Simulation summary

Q: What does PBEsol give for tetragonal ordered SrS₀.₂₅Se₀.₇₅ (space group No. 123)?
A: The hole mass (harmonic mean over directions) is 0.422 m_e.

Q: What does rev-vdW-DF2 give for cubic SiCl₄ (space group No. 217) (at a pressure of 0.5 GPa)?
A: The hole mass (harmonic mean over directions) is 1.791 m_e and the median energy of the optical transitions is 9.872 eV.

Q: What does PBEsol give for orthorhombic Fr₃KBr₄ (space group No. 65) (uniaxial strain ∥ [010]: +3%) (remark: doubtful)?
A: The hole mass (harmonic mean over directions) is 1.193 m_e.

Task: estimate the vdW-DF-C09 result for tetragonal Na₂SiMoN₄ (space group No. 82) (biaxial ε∥ = +3%, (001) plane).
Answer: hole mass (harmonic mean over directions) 1.611 m_e, energy relative to the unstrained cell 7.910 meV/atom and mean in-plane stress, positive in tension 3.135 GPa

Task: estimate the PBEsol result for orthorhombic Hf₂SiGeO₈ (space group No. 65).
Answer: hole mass (harmonic mean over directions) 1.675 m_e, shear modulus (Hill average) 126.0 GPa, Young's modulus (Hill average) 322.4 GPa, Poisson's ratio (Hill average) 0.279 and longitudinal speed of sound in a polycrystal 7.297 km/s

Task: estimate the SCAN result for tetragonal CsKH₂Br₄ (space group No. 97) (remark: doubtful).
Answer: hole mass (harmonic mean over directions) 1.133 m_e

Task: estimate the r2SCAN result for rhombohedral ordered Mg₀.₈Zn₀.₂S (space group No. 166).
Answer: hole mass (harmonic mean over directions) 0.978 m_e and median energy of the optical transitions 7.025 eV

Task: estimate the vdW-DF3-opt1 result for triclinic Sn₆H₁₆O₄P₂ (space group No. 2).
Answer: hole mass (harmonic mean over directions) 1.428 m_e

Q: What does PBEsol give for orthorhombic ScTa₃O₉ (space group No. 62)?
A: The hole mass (harmonic mean over directions) is 1.646 m_e, the shear modulus (Hill average) is 86.02 GPa, the Young's modulus (Hill average) is 215.9 GPa, the Poisson's ratio (Hill average) is 0.255 and the longitudinal speed of sound in a polycrystal is 5.559 km/s.

Task: estimate the WC result for trigonal B₆NP₄As (space group No. 156) (remark: doubtful: the gap is so narrow that the bands may be inverted).
Answer: hole mass (harmonic mean over directions) 0.348 m_e

Task: estimate the WC result for α-cristobalite SiO₂.
Answer: hole mass (harmonic mean over directions) 1.853 m_e

Task: estimate the TASK result for Mg2Hg3SeSTe3 (space group C2221) (on the lattice of Mg2Cd3SeSTe3).
Answer: hole mass (harmonic mean over directions) 0.352 m_e

Task: estimate the GLLB-SC result for orthorhombic LiTaO₃ (space group No. 65).
Answer: hole mass (harmonic mean over directions) 2.470 m_e

Task: estimate the rev-vdW-DF2 result for monoclinic AuBr₃ (space group No. 14) (at the lattice parameters of AuCl₃) (remark: doubtful: the gap is so narrow that the bands may be inverted).
Answer: hole mass (harmonic mean over directions) 1.100 m_e

Q: What does PBEsol give for hexagonal CaCdOS (space group No. 186)?
A: The hole mass (harmonic mean over directions) is 0.499 m_e, the shear modulus (Hill average) is 29.26 GPa, the Young's modulus (Hill average) is 77.13 GPa, the elastic constant C11 is 112.8 GPa and the elastic constant C12 is 51.99 GPa.

Task: estimate the rev-vdW-DF2 result for rhombohedral MgPSe₃ (space group No. 148).
Answer: hole mass (harmonic mean over directions) 0.866 m_e

Q: What does r2SCAN give for hexagonal RbTe (space group No. 189) (at a pressure of 1 GPa)?
A: The hole mass (harmonic mean over directions) is 1.273 m_e.

Q: What does GLLB-SC give for orthorhombic AlAsO₄ (space group No. 20) (biaxial ε∥ = -2%, (001) plane)?
A: The hole mass (harmonic mean over directions) is 3.009 m_e.

Task: estimate the r2SCAN result for Al2TiO5 (space group Pnnm) (remark: doubtful).
Answer: hole mass (harmonic mean over directions) 4.085 m_e

Task: estimate the rVV10 result for orthorhombic CH₄N₂Se (space group No. 26) (remark: doubtful).
Answer: hole mass (harmonic mean over directions) 1.054 m_e

Q: What does PBEsol give for tetragonal Sr₂NiWO₆ (space group No. 87) (uniaxial strain ∥ [001]: -2%)?
A: The hole mass (harmonic mean over directions) is 0.705 m_e, the largest spin moment on one atom is 1.564 μB, the energy relative to the unstrained cell is 3.064 meV/atom and the uniaxial stress, positive in tension is -4.050 GPa.
Experimentally, unstrained Sr2NiWO6 (tetragonal B-site ordered double perovskite, I4/m) has an ordered moment of 1.9 μB (for Ni, 1.5 K, neutron powder diffraction).

Task: estimate the PBEsol result for In5GaAlN7 (space group R3m) (-1.5% uniaxial strain along [0001], other dimensions held) (remark: doubtful).
Answer: hole mass (harmonic mean over directions) 0.657 m_e

Task: estimate the r2SCAN result for tetragonal YTaN₂O (space group No. 99) (at a pressure of 2.5 GPa).
Answer: hole mass (harmonic mean over directions) 0.471 m_e

Task: estimate the r2SCAN-L result for rhombohedral B₂PAs (space group No. 160) (biaxial ε∥ = -2.4%, (10-10) plane).
Answer: hole mass (harmonic mean over directions) 0.253 m_e, energy relative to the unstrained cell 19.08 meV/atom and mean in-plane stress, positive in tension -10.22 GPa